compound	space group	method	remark	result	expt.
CdClI	P3m1	r2SCAN+rVV10	-	D<sub>calc</sub> 5.044 g/cc; mean nearest-neighbour distance 2.789 Å; unit-cell parameter a 4.069 Å; unit-cell edge length c 6.309 Å; Cd-site bond length averaged over the 6 nearest neighbours 2.827 Å	-
BaMgTe<sub>2</sub>	P4/mmm	DFT-r2SCAN	-	D<sub>calc</sub> 4.709 g/cc; mean nearest-neighbour distance 3.324 Å; Ba–neighbour distance averaged over the 6 closest atoms 3.325 Å; Mg–neighbour distance averaged over the 6 closest atoms 3.325 Å	-
MgRhCuGa	F-43m	DFT-r2SCAN	-	D<sub>calc</sub> 7.791 g/cc; mean nearest-neighbour distance 2.622 Å; unit-cell parameter a 6.056 Å; Cu-site bond length averaged over the 8 nearest neighbours 2.622 Å	-
Ta<sub>2</sub>AuSi	P4/mmm	DFT-r2SCAN	-	D<sub>calc</sub> 15.10 g/cc; mean nearest-neighbour distance 2.745 Å; unit-cell parameter a 2.884 Å; unit-cell edge length c 7.756 Å; Si-site bond length averaged over the 12 nearest neighbours 2.761 Å	-
CaZnGa<sub>6</sub>	P4/mmm	DFT-r2SCAN	-	D<sub>calc</sub> 5.831 g/cc; mean nearest-neighbour distance 2.827 Å; unit-cell parameter a 4.516 Å; unit-cell edge length c 7.314 Å; Ca-site bond length averaged over the 12 nearest neighbours 3.121 Å	-
Fr<sub>2</sub>Li<sub>2</sub>ZnCuPo<sub>4</sub>	C222	DFT-r2SCAN	-	D<sub>calc</sub> 6.968 g/cc; mean nearest-neighbour distance 3.034 Å; unit-cell parameter a 6.405 Å; cell parameter along the b axis 16.56 Å; unit-cell edge length c 6.404 Å; Zn–neighbour distance averaged over the 4 closest atoms 2.821 Å	-
KTe (dipotassium ditelluride)	Pbam	DFT-r2SCAN	-	D<sub>calc</sub> 3.836 g/cc; mean nearest-neighbour distance 3.170 Å; unit-cell parameter a 5.619 Å; cell parameter along the b axis 10.83 Å; unit-cell edge length c 4.743 Å; K-site bond length averaged over the 11 nearest neighbours 3.682 Å	-
L10 NiPd	P4/mmm	DFT-PBEsol	doubtful	D<sub>calc</sub> 10.82 g/cc; mean nearest-neighbour distance 2.551 Å; unit-cell parameter a 3.053 Å; unit-cell edge length c 2.717 Å; Ni-site bond length averaged over the 14 nearest neighbours 2.718 Å	-
ordered Mg<sub>0.5</sub>Cd<sub>0.5</sub>PtIn	P-4m2	DFT-r2SCAN	-	D<sub>calc</sub> 9.780 g/cc; mean nearest-neighbour distance 2.746 Å; Mg–neighbour distance averaged over the 4 closest atoms 2.731 Å; Cd–neighbour distance averaged over the 4 closest atoms 2.775 Å	-
In<sub>2</sub>AlP<sub>2</sub>N	P3m1	DFT-r2SCAN	-	D<sub>calc</sub> 4.528 g/cc; mean nearest-neighbour distance 2.312 Å; unit-cell parameter a 3.821 Å; unit-cell edge length c 9.644 Å; N-site bond length averaged over the 4 nearest neighbours 2.235 Å	-
BaNiCuSi	P6<sub>3</sub>mc	DFT-r2SCAN	-	D<sub>calc</sub> 5.847 g/cc; mean nearest-neighbour distance 2.573 Å; unit-cell parameter a 4.095 Å; unit-cell edge length c 11.25 Å; Ba-site bond length averaged over the 14 nearest neighbours 3.493 Å	-
ordered CuIn<sub>0.5</sub>Al<sub>0.5</sub>Se<sub>2</sub>	I-4	DFT-PBEsol	-	D<sub>calc</sub> 5.347 g/cc; mean nearest-neighbour distance 2.423 Å; unit-cell parameter a 5.663 Å; unit-cell edge length c 11.32 Å; Al-site bond length averaged over the 4 nearest neighbours 2.419 Å	-
Pt4Ag3	I4/mmm	DFT-r2SCAN	-	D<sub>calc</sub> 16.36 g/cc; mean nearest-neighbour distance 2.775 Å; unit-cell parameter a 2.775 Å; unit-cell edge length c 29.10 Å; Pt-site bond length averaged over the 12 nearest neighbours 2.814 Å	-
Ba<sub>5</sub>Sb<sub>4</sub>	Cmce	DFT-r2SCAN	-	D<sub>calc</sub> 5.205 g/cc; mean nearest-neighbour distance 3.373 Å; unit-cell parameter a 17.93 Å; cell parameter along the b axis 9.115 Å; unit-cell edge length c 9.162 Å; avg. NN distance (Sb) 3.201 Å	a = 17.749, b = 9.021, c = 9.059 Å (database entry's cell, on the paper's own axes); Ba5Sb4 (Gd5Si4 type, Pnma): density 5.37 g/cm³ (X-ray density, X-ray diffraction)
CuRb4KO2Se	P4/mmm	DFT-HSE06	-	D<sub>calc</sub> 3.307 g/cc; mean nearest-neighbour distance 2.550 Å; unit-cell parameter a 5.610 Å; unit-cell edge length c 8.862 Å; Rb-site bond length averaged over the 2 nearest neighbours 2.829 Å	-
VZr2S3Se3	P3m1	r2SCAN+rVV10	-	D<sub>calc</sub> 4.619 g/cc; mean nearest-neighbour distance 2.546 Å; unit-cell parameter a 3.631 Å; unit-cell edge length c 17.83 Å; V-site bond length averaged over the 6 nearest neighbours 2.498 Å	-
ordered ZnSnBiP<sub>0.5</sub>As<sub>0.5</sub>	P1	DFT-PBEsol	-	D<sub>calc</sub> 6.548 g/cc; mean nearest-neighbour distance 2.501 Å; unit-cell parameter a 6.099 Å; cell parameter along the b axis 6.117 Å; unit-cell edge length c 7.418 Å; P–neighbour distance averaged over the 4 closest atoms 2.453 Å	-
ScAuS2	P3m1	DFT-r2SCAN	-	D<sub>calc</sub> 6.150 g/cc; mean nearest-neighbour distance 2.453 Å; unit-cell parameter a 3.781 Å; unit-cell edge length c 6.675 Å; Au-site bond length averaged over the 4 nearest neighbours 2.596 Å	-
La4Zr4BiPb3	I4mm	DFT-r2SCAN	-	D<sub>calc</sub> 8.095 g/cc; mean nearest-neighbour distance 3.200 Å; unit-cell parameter a 6.407 Å; unit-cell edge length c 17.50 Å; Bi–neighbour distance averaged over the 9 closest atoms 3.275 Å; Pb–neighbour distance averaged over the 9 closest atoms 3.262 Å	-
HfCuGa	Immm	DFT-r2SCAN	-	D<sub>calc</sub> 10.77 g/cc; mean nearest-neighbour distance 2.555 Å; unit-cell parameter a 4.161 Å; cell parameter along the b axis 6.310 Å; unit-cell edge length c 7.324 Å; Ga-site bond length averaged over the 11 nearest neighbours 2.818 Å	-
CoPdB<sub>2</sub>	Amm2	DFT-r2SCAN	-	D<sub>calc</sub> 8.607 g/cc; mean nearest-neighbour distance 1.956 Å; unit-cell parameter a 3.051 Å; cell parameter along the b axis 3.062 Å; unit-cell edge length c 7.723 Å; Pd-site bond length averaged over the 7 nearest neighbours 2.278 Å	-
ordered In<sub>0.6</sub>Al<sub>0.4</sub>As	I-4m2	DFT-r2SCAN	-	D<sub>calc</sub> 4.920 g/cc; mean nearest-neighbour distance 2.553 Å; unit-cell parameter a 4.192 Å; unit-cell edge length c 29.69 Å; As-site bond length averaged over the 4 nearest neighbours 2.570 Å	-
InLuZn	P-62m	DFT-PBEsol	-	D<sub>calc</sub> 9.585 g/cc; mean nearest-neighbour distance 2.787 Å; unit-cell parameter a 7.073 Å; unit-cell edge length c 4.260 Å; In-site bond length averaged over the 12 nearest neighbours 3.072 Å	-
ordered Cu<sub>2</sub>ZnSi<sub>0.5</sub>Ge<sub>0.5</sub>S<sub>4</sub>	Pm	DFT-HSE06	-	D<sub>calc</sub> 4.136 g/cc; mean nearest-neighbour distance 2.235 Å; unit-cell parameter a 6.178 Å; cell parameter along the b axis 7.406 Å; unit-cell edge length c 6.514 Å; conventional-cell β 90.10 deg	-